DFT results

formula	symmetry	system	method	remark	result	observed
Al5Ir4Ti (110)	P4/mmm, tetragonal	4.2 Å slab	r²SCAN	-	vacuum work function 4.79 eV	-
Ni4PtMo	F-43m, cubic	copper replacing nickel (Cu_{Ni}), substitution level 1/16	DFT-LDA	-	density of states N(E) averaged over approximately EF ± 0.4 eV 1.006 states/eV per atom	-
HgSe (100)	Pmn21, orthorhombic	7.9 Å slab	DFT-LDA	doubtful: it includes the strain energy of another functional's geometry	γ_surf 0.11 J/m²	-
Zn3CdS2Te2 (11-20)	P3m1, trigonal	8.3 Å slab	r²SCAN+SOC	-	IP 5.61 eV	-
BaNi2P2O8	R-3	-	GGA-PBEsol	-	V/N 11.8 A^3/atom	volume 11.98 Å³/atom (173 K, diffraction)
CaSr3F8	I4/mmm, tetragonal	neutral missing strontium atom (V_{Sr}) (site 2 of 2), supercell of 48 atoms	r²SCAN	-	mean radial displacement of the defect's first coordination shell (positive outward) 0.145 angstrom; maximum host-atom displacement 0.159 angstrom	-
InYSe3	R3c, rhombohedral	neutral missing yttrium atom (V_{Y}), relative to the pure elements, supercell of 30 atoms	HSE	-	formation energy 6.79 eV	-
Hg2CdTe3	P3m1, trigonal	neutral missing cadmium atom (V_{Cd}) (site 1 of 2), relative to the pure elements, supercell of 36 atoms	r²SCAN+D3(BJ)	doubtful: it includes the strain energy of another functional's geometry	formation energy 2.56 eV	-
Zr4CuC2N	R-3m	(11-20) surface, 8.2 Å film	HISS	-	calculated band gap 0.00 eV	-
IrTaTi2	P4/mmm, tetragonal	-	v2-sregTM	-	density of states N(E) averaged over approximately EF ± 0.2 eV 0.850 states/eV per atom; ⟨vF⟩ 3.656 10⁵ m/s	-
Sc2Ta3C4	C2/m	neutral Sc vacancy, 27-atom cell	mBEEF	-	density of states N(E) averaged over approximately EF ± 0.4 eV 0.295 states/eV per atom	-
In5N2P2Sb (100)	I-4m2, tetragonal	3.9 Å slab	HISS	doubtful: the gap is so narrow that the bands may be crossed or inverted	calculated Eg (direct) 0.051 eV	-
InCdRbI4Br2	C2, monoclinic	-	LAK	doubtful: it includes the strain energy of another functional's geometry	E_f -1.21 eV/atom	-
PdYMg	Pnma, orthorhombic	-	BEEF-vdW	doubtful: it includes the strain energy of another functional's geometry	E_f -0.66 eV/atom	-
FeSc2S4	I41/amd, tetragonal	-	PBEsol+DMFT	-	largest long-lived d-shell local moment in the paramagnetic state 3.366 Bohr magnetons; maximum short-time (τ = 0) d-shell moment 3.439 Bohr magnetons	-
IrRb4O4 (100)	I4/m, tetragonal	12.2 Å slab	HSE	not the ground state	calculated band gap 1.10 eV	-
CsCl-type AlFe	-	tantalum replacing iron (Ta_{Fe}), substitution level 1/16	GGA-PBEsol	-	unit-cell parameter a 2.870 angstrom; average distance from the dopant site to its 8 nearest neighbors 2.645 angstrom; volume change per atom 2.606 %	-
NiZrGe half-Heusler	-	-	PBE0	-	calculated band gap 1.46 eV	-
Zr10IrSb5	C2	Ta substituting for Zr (site 4 of 6), 1 in 20	r²SCAN+SOC	doubtful: it includes the strain energy of another functional's geometry	ΔE_sub 1.35 eV	-
Pd2Pt7Ba3	C2/m, monoclinic	neutral barium interstitial (Ba_{i}), supercell of 36 atoms	HSE	-	density of states N(E) averaged over approximately EF ± 0.4 eV 0.368 states/eV per atom	-
Ta (311)	Im-3m, cubic	6.4 Å slab	GGA-PBEsol	-	calculated band gap 0.00 eV	bulk Ta (Im-3m): band gap 0 eV (a metal, no gap)
GaInSSe	R3m, rhombohedral	cadmium replacing gallium (Cd_{Ga}) (next to 1 In and 3 Se), substitution level 1/8	PBEsol+D3(BJ)	-	calculated energy separation between the highest filled and lowest empty states 0.000 eV	-
Ga2ZnPdLa	I-4m2, tetragonal	-	HSE12s	-	calculated band gap 0.00 eV	-
LaSrSi4	I-4m2, tetragonal	neutral strontium interstitial (Sr_{i}), supercell of 30 atoms	r²SCAN+SOC	-	density of states N(E) averaged over approximately EF ± 0.4 eV 0.348 states/eV per atom	-